First-principles data

In$_4$SSe$_3$ (Pmn2$_1$)
functional: r2SCAN+rVV10
average volume per atom: 32.1 Å^3/atom

Br$_6$MgNaU (P$\bar{3}$1c)
functional: r2SCAN+U
average volume per atom: 32.1 Å^3/atom

Cs$_2$KO$_2$Pt (Pnnm)
functional: r2SCAN+rVV10
average volume per atom: 25.1 Å^3/atom

CaGe2F6 (C2/c)
functional: r²SCAN
average volume per atom: 19.9 Å^3/atom

CoGeLa$_2$N (P2$_1$/m)
functional: r²SCAN
average volume per atom: 21.0 Å^3/atom

CoLa$_2$Si$_3$ (P6/mmm)
functional: r²SCAN
average volume per atom: 21.1 Å^3/atom

Br$_8$Li$_5$W (Cmmm)
functional: r2SCAN+U
average volume per atom: 23.7 Å^3/atom

K2RaCl4 (Cmcm)
functional: r2SCAN+rVV10
average volume per atom: 32.8 Å^3/atom

La$_3$MgRh (C2/m)
functional: r²SCAN
average volume per atom: 30.1 Å^3/atom

C5H4BrNO3 (Pna21)
functional: r2SCAN+rVV10
average volume per atom: 11.1 Å^3/atom
experiment: volume 12.06 Å³/atom (295 K, diffraction)

La2AgIn3 (Cm)
functional: r²SCAN
average volume per atom: 27.4 Å^3/atom

C$_{14}$H$_{14}$MnN$_{10}$ (P$\bar{1}$)
functional: r2SCAN+rVV10
average volume per atom: 9.7 Å^3/atom

BaGe$_4$N$_7$Y (P6$_3$mc)
functional: r²SCAN
average volume per atom: 13.5 Å^3/atom

BiCs$_5$H$_2$ (Cmcm)
functional: r2SCAN+rVV10
average volume per atom: 43.9 Å^3/atom

Ag$_5$AuMg$_2$ (Pbam)
functional: r²SCAN
average volume per atom: 17.4 Å^3/atom

AlHfIr$_2$ (P4/mmm)
functional: r²SCAN
average volume per atom: 15.3 Å^3/atom